First-principles data

Calculations on Ta2MoIr (P4/mmm) (fixed Ta2MoCo cell) with r2SCAN yield a calculated E_gap of 0.00 eV.
Calculations on ZrSn2 (I4/mcm) with r2SCAN yield a calculated E_gap of 0.00 eV.
Calculations on NaIn3P2Se2 (P-4m2) with HSEsol yield a calculated E_gap of 1.48 eV.
With HSE12s, we obtain for VPd2 (Immm) a calculated E_gap of 0.00 eV.
Calculations on Zr3WN4 (Pmm2) with LDA yield a calculated E_gap of 0.00 eV.
Calculations on Sr4ZrPb3O12 (P-1) with r2SCAN yield a calculated E_gap of 1.69 eV.
Calculations on Mn2CdZnO4 (I-42m) with HSE06 (remark: not the ground state; doubtful) yield a calculated E_gap of 0.43 eV.
Calculations on sodium lutetium sulfide (R-3m) ((0001) in-plane biaxial strain of +3%, no out-of-plane cell relaxation) with DD-RSH-CAM yield a calculated E_gap of 4.30 eV.
Calculations on tin monocarbide (P42/mnm) with HSE06 (remark: doubtful: the pseudopotential, basis or grid may have caused an error) yield a calculated E_gap of 2.57 eV.
With vdW-DF-cx, we obtain for Ag2GaAl2 (P2/m) a calculated E_gap of 0.00 eV.
With HSE06, we obtain for Cs5AuS2Se (P4/mmm) a calculated E_gap of 2.33 eV.
Calculations on Ba2Sc2Ag2S4TeSe (Amm2) with HSE06 yield a calculated E_gap of 1.46 eV.
With HISS, we obtain for Cs3F2Cl (P-3m1) a calculated E_gap of 6.94 eV.
With MS-PBEl, we obtain for AgCuAlTe3 (P1) a calculated E_gap of 0.00 eV.
With HISS+SOC, we obtain for BaSbO3 (R-3) (-0.75% biaxial strain in the (11-20) plane) a calculated E_gap of 2.18 eV. In experiments on unstrained BaSbO3 (breathing-distorted cubic perovskite, Fm-3m), the smallest direct gap is 2.54 eV (powder, 300 K, diffuse reflectance spectroscopy).
Calculations on Li2Na2ZrS3Se (P1) with DD-r²SCANH yield a calculated E_gap of 4.49 eV.
With DD-r²SCANH, we obtain for cadmium diarsenide (I4122) a calculated E_gap of 1.01 eV. Experiment gives it a band gap of 1.0 eV (tetragonal).
Calculations on CdHgS2 (I-42d) with PBEsol yield a calculated E_gap of 0.20 eV.
Calculations on CsNa2F3 (Immm) with r²SCAN+D3(BJ)-ATM yield a calculated E_gap of 6.59 eV.
Calculations on Cs2NaInCl4 (P2/m) with r²SCANh yield a calculated E_gap of 3.71 eV.
With HISS, we obtain for Na2Ni3 (C2/m) a calculated E_gap of 0.00 eV.
Calculations on La3CuGeSe7 (P63) with r2SCAN yield a calculated E_gap of 1.57 eV. Measurements on it find a band gap of 2.0 eV (hexagonal, approximate value).
Calculations on H2HgNCl (Pmma) (uniaxially strained by -0.5% along [010]) with SCAN+rVV10 yield a calculated E_gap of 2.78 eV.
With HSE06, we obtain for SnSi5C6 (P1) a calculated E_gap of 1.00 eV.